Crystal & Symmetry & Case & measured & Method & Remark & Result \\
\hline
rutile GeO2 & P42/mnm & H substitutional on O (H_O), 1 of 16 replaced & undoped GeO2 (rutile, P42/mnm): band gap 4.6 eV & HSE06 & - & calculated widest gap near the Fermi level 3.789 eV; calculated gap between filled and empty levels 0.000 eV \\
Be1 Cd4 S1 Se4 & R3m & neutral Se vacancy (V_Se) (site 3 of 4), 40-atom supercell & - & PBE0-1/3+SOC & - & calculated widest gap near the Fermi level 2.875 eV; calculated gap between filled and empty levels 2.875 eV \\
Na2NiSnO4 & P2/m & - & - & HSE06 & - & calculated widest gap near the Fermi level 3.228 eV; calculated gap between filled and empty levels 3.228 eV; largest spin moment on one atom 1.708 μB \\
Ag1 In1 Mn1 Te3 & P1 & neutral Ag vacancy (V_Ag), 36-atom supercell & - & HSE06 & - & calculated widest gap near the Fermi level 1.304 eV; calculated gap between filled and empty levels 0.000 eV \\
Ag1 La1 Mo2 O8 & I-4 & W substitutional on Mo (W_Mo) (site 1 of 2), 25% W-doped & - & DD-r2SCANH & - & calculated widest gap near the Fermi level 5.183 eV; calculated gap between filled and empty levels 5.183 eV \\
Sb2 Se2 Te1 & R3m & - & - & optB88-vdW & - & calculated widest gap near the Fermi level 0.473 eV; calculated gap between filled and empty levels 0.473 eV \\
Ir1 O4 Rb3 & I4/mmm & Cl substitutional on O (Cl_O), 25% Cl-doped & - & HSE06 & doubtful & calculated widest gap near the Fermi level 2.388 eV \\
O7 Si2 Y2 & P21/m & La substitutional on Y (La_Y), 1 of 8 replaced & - & SOGGA11-X & - & calculated widest gap near the Fermi level 9.006 eV; calculated gap between filled and empty levels 9.006 eV \\
RbPb2Br5 & Fmmm & - & RbPb2Br5 (tetragonal layered, I4/mcm): optical gap 3.51 eV (powder, optical absorption spectroscopy) & HSE06 & - & calculated widest gap near the Fermi level 3.900 eV; calculated gap between filled and empty levels 3.900 eV \\
Al3 As3 Ga4 P4 & R3m & neutral Al vacancy (V_Al) (site 1 of 3), 42-atom supercell & - & HSE06 & - & calculated widest gap near the Fermi level 1.447 eV; calculated gap between filled and empty levels 0.000 eV \\
ordered In0.75Ga0.25Se & P-6m2 & - & - & HSE06+D3(BJ) & - & calculated widest gap near the Fermi level 1.226 eV; calculated gap between filled and empty levels 1.226 eV \\
Cs1 P2 S7 V1 & C2 & Sb substitutional on P (Sb_P), 1 of 6 replaced & - & PBEsol & doubtful & calculated widest gap near the Fermi level 0.412 eV \\
C3 N6 Y2 & C2/m & Be substitutional on C (Be_C) (site 2 of 2), 1 of 9 replaced & - & PBEsol & doubtful & calculated widest gap near the Fermi level 1.311 eV; calculated gap between filled and empty levels 0.201 eV \\
Cu2 F8 Mg1 & I422 & Au substitutional on Cu (Au_Cu), 1 of 8 replaced & - & r2SCANh & - & calculated widest gap near the Fermi level 2.004 eV; calculated gap between filled and empty levels 2.004 eV \\
Al1 As3 Ga1 In1 & P3m1 & - & - & HSE06 & - & calculated widest gap near the Fermi level 0.985 eV; calculated gap between filled and empty levels 0.985 eV \\
ordered In1.5Al1.5BN4 & Cmm2 & neutral Al vacancy (V_Al) (site 2 of 2), 32-atom supercell & - & r2SCAN & - & calculated widest gap near the Fermi level 0.626 eV; calculated gap between filled and empty levels 0.000 eV \\